Calculated properties

Compound & Space group & System & Functional & Remark & Result & experiment \\
\hline
ThTlInF$_6$ & P$\bar{6}$ & ε$_{biax}$ = +3% in the (0001) plane, all other strains zero & HSE06 & - & computed lowest direct bandgap 3.586 eV; E(ε) − E(0) 9.051 meV/atom; average in-plane stress (σ$_{xx}$ + σ$_{yy}$)/2 (tensile > 0) 2.473 GPa & - \\
ScAl2N3 & P3m1 & at 8 GPa & TASK & - & computed lowest direct bandgap 4.134 eV & - \\
MgPb$_3$SnS$_5$ & R3m & uniaxial strain ∥ [0001]: -3.6% & LDA (VWN) & doubtful: the gap is so narrow that the bands may be crossed or inverted & computed lowest direct bandgap 0.132 eV & - \\
Ga$_2$AlNP$_2$ & Imm2 & 8 GPa & HSE06 & - & computed lowest direct bandgap 1.297 eV & - \\
SrW$_2$O$_6$ & C2/m & biaxially strained by -1% in the (001) plane & HISS+SOC & - & computed lowest direct bandgap 3.114 eV; E(ε) − E(0) 2.958 meV/atom; average in-plane stress (σ$_{xx}$ + σ$_{yy}$)/2 (tensile > 0) -3.405 GPa & - \\
Ag$_2$SiO$_3$ & P2$_1$/c & - & HSE06 & - & computed lowest direct bandgap 1.850 eV & - \\
GaAl3N4 & C2/m & -2% biaxial strain in the (001) plane & HSE12 & - & computed lowest direct bandgap 5.960 eV & Al0.75Ga0.25N (alloy, wurtzite, P63mc): band gap 5.25 eV (film, 300 K, deep-UV photoluminescence) \\
K$_2$CdGeS$_4$ & I$\bar{4}$ & in the unit cell of K$_2$CdGeSe$_4$ & HSE06 & - & computed lowest direct bandgap 3.014 eV & - \\
Au$_2$BrI & P$\bar{4}$2$_1$m & ε = +1% along [110], all other strain components zero & evGW0@r2SCAN & - & computed lowest direct bandgap 2.809 eV & - \\
MgZn$_2$O$_3$ & I$\bar{4}$m2 & biaxially strained by -2.25% in the (110) plane & PBEsol+D3 & - & computed lowest direct bandgap 1.491 eV & MgZn2O3 (alloy, P63mc): band gap 3.99 eV (film, optical transmission) \\
NbVO$_5$ & Pmn2$_1$ & biaxially strained by +2.4% in the (001) plane & HSE06 & - & computed lowest direct bandgap 3.667 eV & - \\
Al$_5$P$_2$AsBi$_2$ & I$\bar{4}$m2 & in the unit cell of Al$_5$P$_2$AsSb$_2$ & mBEEF & - & computed lowest direct bandgap 0.794 eV & - \\